Calculated properties

- intermetallic Ta2RhAl5 (P4/mmm, No. 123): PET-OMat-S (machine-learned potential) shear modulus (Hill average) 63.46 GPa, Young's modulus (Hill average) 165.6 GPa, elastic constant C11 207.2 GPa, elastic constant C12 138.9 GPa, elastic constant C13 96.89 GPa, elastic constant C33 199.1 GPa
- lanthanum lutetium sulfide (La3LuS4) (Pm-3m, No. 221): PET-OMat-S (machine-learned potential) formation energy -2.0 eV/atom
- Mg3NF3 (Pm-3m, No. 221), +2.4% biaxial strain in the (111) plane, other dimensions held: GGA-PBE energy relative to the unstrained cell 10.23 meV/atom, mean in-plane stress, positive in tension 5.811 GPa
- indium scandium nitride (InScN2) (P3m1, No. 156): GGA-PBEsol density 5.274 g/cm³, mean distance to the nearest neighbour 2.111 Å, lattice constant a 3.535 Å, lattice constant c 5.463 Å, mean distance from the Sc site to its 4 nearest neighbours 2.103 Å
- rock-salt HfC (Fm-3m), +3% shear strain between [001] and [110]: PET-MAD-S 1.6 (machine-learned potential) lowest optical phonon at the zone centre (negative if imaginary) 406.6 cm⁻¹
- cadmium magnesium sulfide (CdMgS2) (R3m, No. 160): HSE03 calculated smallest direct gap 2.804 eV
- CsCl-type RuZr, -3% biaxial strain in the (001) plane: GGA-PBEsol (remark: doubtful) mean Fermi velocity 6.232 10⁵ m/s
- rhombohedral NbKO3, -2.25% biaxial strain in the (0001) plane: GGA-PBE calculated band gap 2.0 eV
- rhombohedral Al4C3, +1% biaxial strain in the (0001) plane: GGA-PBE volume 12 Å³/atom; vs experiment: unstrained Al4C3 (R-3m): volume = 11.42 Å³/atom (diffraction)
- barium aluminum silicide (BaAlSi) (P-6m2, No. 187): GGA-PBE density of states within about 0.2 eV of the Fermi level 0.545 states/eV per atom, mean Fermi velocity 4.423 10⁵ m/s
- intermetallic LaZn5 (P6/mmm, No. 191): PBEsol+D3(BJ) density of states within about 0.2 eV of the Fermi level 0.372 states/eV per atom
- zinc blende CdTe, at 1.5 GPa: GGA-PBEsol hole mass (harmonic mean over directions) 0.147 m_e, shear modulus (Hill average) 13.27 GPa, Young's modulus (Hill average) 36.48 GPa, elastic constant C11 58.95 GPa, elastic constant C12 43.19 GPa; vs experiment: CdTe (F-43m) at ambient pressure: shear modulus = 14 GPa (polycrystal, 298 K), Young's modulus = 36.5 GPa (polycrystal, 298 K, hot-pressed); CdTe (cubic, F-43m) at ambient pressure: C12 = 36.5 GPa (single crystal, 300 K, ultrasonic or resonance frequency); CdTe (zinc blende, F-43m) at ambient pressure: C11 = 53.8 GPa (298 K); CdTe (zincblende, F-43m) at ambient pressure: hole mass = 0.66 m_e (77 K)
- Al2PSb (P3m1), at 0.5 GPa: r2SCAN+D4 volume 24 Å³/atom
- rutile MgF2 (P42/mnm, No. 136), +1% uniaxial strain along [001]: LAK volume 11 Å³/atom; vs experiment: unstrained MgF2 (P42/mnm): volume = 10.87 Å³/atom (diffraction)
- HgCdS2 (P3m1): GGA-PBEsol bulk modulus 61 GPa
- antifluorite Na2Se (Fm-3m, No. 225): HSE06@PBE calculated band gap 3.0 eV